Co5GaB2 (#71) was studied in DFT (r2SCAN) (remark: doubtful: it relaxed to a cell whose proportions differ from the given one's by over 8%), where its bulk modulus B_0 equals 207 GPa. Within DFT-PBEsol, MgNbCo2 (#123) is found to have a bulk modulus B_0 of 125 GPa. Ti4AgAl5 (P4/mmm) was studied in DFT-PBEsol, where its bulk modulus B_0 equals 119 GPa. Within rigid-ion Morse (force field), Mg2Ge3O8 (C2/m) is found to have a bulk modulus B_0 of 160 GPa. Nb6VPt (#139) was studied in DFT-PBEsol, where its bulk modulus B_0 equals 202 GPa. Within DFT-PBEsol, Cu3AgAl4O8 (#166) is found to have a bulk modulus B_0 of 178 GPa. PdNi4 (I4/mmm) was studied in PET-OMat-S (machine-learned potential), where its bulk modulus B_0 equals 193 GPa. Within DFT-PBEsol, cubic trivanadium silicide (remark: doubtful: the cell is unstable against strain in DFT) is found to have a bulk modulus B_0 of 208 GPa. In experiments on V3Si (Pm-3n), the bulk modulus is 176 GPa (300 K).